DFT results

formula	space group	system	lab value	theory	lattice constant a [angstrom]	cell parameter along the b axis [angstrom]	unit cell dimension c [angstrom]	density ρ [g cm⁻³]	average nearest-neighbor distance ⟨d_NN⟩ [angstrom]	minimum distance from O to its nearest neighbors [angstrom]
tin(II) sulfate (SnSO4)	Pnma, no. 62	under 3 GPa	SnSO4 (Pnma): a = 8.799, b = 5.319, c = 7.115 Å (diffraction, on the paper's own axes); SnSO4 (Pnma) at ambient pressure: density = 4.15 g/cm³	rVV10	8.365	5.375	6.909	4.593	1.652	1.482